Simulation summary

TiSnPtTe₆ (P3m1, #156) / rVV10 (remark: without LO-TO splitting) / highest phonon wavenumber at q = 0 (without LO–TO splitting): 221 cm^-1
barium zirconate (I4/mcm, #140), strained +1.5% in shear between [110] and [001] / r2SCAN (remark: without LO-TO splitting) / highest phonon wavenumber at q = 0 (without LO–TO splitting): 798 cm^-1 [observed: unstrained BaZrO3 (cubic perovskite, Pm-3m): highest zone-centre phonon 516 cm⁻¹ (single crystal, infrared reflectivity with Kramers-Kronig analysis)]
BaS₂O₆ (R3, #146), lattice fixed to that of CaS₂O₆ / rVV10 (remark: without LO-TO splitting) / highest phonon wavenumber at q = 0 (without LO–TO splitting): 1158 cm^-1
IrSnS (P2₁/c, #14) / SevenNet-0+D3(BJ) (machine-learned potential) (remark: without LO-TO splitting) / highest phonon wavenumber at q = 0 (without LO–TO splitting): 346 cm^-1
TiMo₂Ru (F-43m, #216), external pressure of 9 GPa / PET-OMat-S (machine-learned potential) (remark: without LO-TO splitting) / highest phonon wavenumber at q = 0 (without LO–TO splitting): 260 cm^-1
Tl3In2Cl2Br3 (Cm), -2.4% biaxial strain in the (001) plane / CHGNet 0.3.0 (machine-learned potential) (remark: without LO-TO splitting) / highest phonon wavenumber at q = 0 (without LO–TO splitting): 109 cm^-1
3R-NbSe2 (R3m), -0.5% biaxial strain in the (0001) plane / rVV10 (remark: without LO-TO splitting) / highest phonon wavenumber at q = 0 (without LO–TO splitting): 268 cm^-1
SrTl (Pm-3m, #221) / PBEsol (remark: without LO-TO splitting) / highest phonon wavenumber at q = 0 (without LO–TO splitting): 92 cm^-1
InGa₆P₇ (Imm2, #44), +2.4% isotropic strain within the (001) plane / PBEsol (remark: without LO-TO splitting) / highest phonon wavenumber at q = 0 (without LO–TO splitting): 367 cm^-1
Y₄ZnAl (P4/mmm, #123) / PBEsol (remark: without LO-TO splitting) / highest phonon wavenumber at q = 0 (without LO–TO splitting): 233 cm^-1
MgGeO3 (P21/m), +3.6% biaxial strain in the (001) plane, other dimensions held / rVV10 (remark: without LO-TO splitting) / highest phonon wavenumber at q = 0 (without LO–TO splitting): 762 cm^-1 [observed: unstrained MgGeO3 (R-3): highest zone-centre phonon 722 cm⁻¹ (powder, Raman and infrared spectroscopy)]
marcasite-type nickel diselenide / PET-OMat-S (machine-learned potential) (remark: without LO-TO splitting) / highest phonon wavenumber at q = 0 (without LO–TO splitting): 205 cm^-1
alpha-TiAu, +0.8% [001] uniaxial strain / PET-OMat-S (machine-learned potential) (remark: without LO-TO splitting) / highest phonon wavenumber at q = 0 (without LO–TO splitting): 275 cm^-1
CsRbK₂Cd₄As₄ (C2/m, #12) / PBEsol (remark: without LO-TO splitting) / highest phonon wavenumber at q = 0 (without LO–TO splitting): 204 cm^-1
delta-AuSn (P63/mmc), -0.5% uniaxial strain along [0001] / GAM (remark: without LO-TO splitting) / highest phonon wavenumber at q = 0 (without LO–TO splitting): 126 cm^-1
vacancy-ordered double perovskite cesium hafnium bromide (Fm-3m, #225) / r2SCAN (remark: without LO-TO splitting) / highest phonon wavenumber at q = 0 (without LO–TO splitting): 201 cm^-1
lithium metasilicate (Cc, #9) / SevenNet-l3i5 (machine-learned potential) (remark: without LO-TO splitting) / highest phonon wavenumber at q = 0 (without LO–TO splitting): 987 cm^-1
MoSi2-type Zr2Pd (I4/mmm) / r2SCAN (remark: without LO-TO splitting) / highest phonon wavenumber at q = 0 (without LO–TO splitting): 231 cm^-1
ScMo5 (C2/m), at 12 GPa / r2SCAN (remark: without LO-TO splitting) / highest phonon wavenumber at q = 0 (without LO–TO splitting): 317 cm^-1
CuAl2-type RhZr₂ / HSE06 (remark: without LO-TO splitting) / highest phonon wavenumber at q = 0 (without LO–TO splitting): 209 cm^-1
MgRh₂O₆ (P-31m, #162) / HSE06 (remark: without LO-TO splitting) / highest phonon wavenumber at q = 0 (without LO–TO splitting): 641 cm^-1
antiferrodistortive STO / r2SCAN (remark: without LO-TO splitting) / highest phonon wavenumber at q = 0 (without LO–TO splitting): 835 cm^-1 [observed: SrTiO3 (cubic perovskite, Pm-3m): highest zone-centre phonon 546 cm⁻¹ (earlier experimental reports)]
Ga3Al2N4P (Cm), +2% biaxial strain in the (010) plane / PET-OMat-S (machine-learned potential) (remark: without LO-TO splitting) / highest phonon wavenumber at q = 0 (without LO–TO splitting): 629 cm^-1
Ti₃MoN₂ (Imma, #74) / r2SCAN (remark: without LO-TO splitting) / highest phonon wavenumber at q = 0 (without LO–TO splitting): 664 cm^-1
Sr₂CdS₃ (Immm, #71) / PBEsol (remark: without LO-TO splitting) / highest phonon wavenumber at q = 0 (without LO–TO splitting): 257 cm^-1
ZnGaAlS2O2 (C2) / MACE-MPA-0 (machine-learned potential) (remark: without LO-TO splitting) / highest phonon wavenumber at q = 0 (without LO–TO splitting): 672 cm^-1
GaSbSeTe₂ (C2/m, #12), lattice fixed to that of ScSbSeTe₂ / r2SCAN+D3(BJ) (remark: without LO-TO splitting) / highest phonon wavenumber at q = 0 (without LO–TO splitting): 193 cm^-1
MgIn₂SeS₂Te (P1, #1) / PBEsol (remark: without LO-TO splitting) / highest phonon wavenumber at q = 0 (without LO–TO splitting): 322 cm^-1
SnGe₂SiO₈ (Immm, #71) / r2SCAN (remark: without LO-TO splitting) / highest phonon wavenumber at q = 0 (without LO–TO splitting): 885 cm^-1
Mg₄STe₃ (Amm2, #38) / PET-OMat-S (machine-learned potential) (remark: without LO-TO splitting) / highest phonon wavenumber at q = 0 (without LO–TO splitting): 294 cm^-1
Li₂ZnSiSe₂S₂ (C2, #5) / MACE-MPA-0 (machine-learned potential) (remark: without LO-TO splitting) / highest phonon wavenumber at q = 0 (without LO–TO splitting): 459 cm^-1
YLi5F8 (I-4m2) / SevenNet-l3i5 (machine-learned potential) (remark: without LO-TO splitting) / highest phonon wavenumber at q = 0 (without LO–TO splitting): 526 cm^-1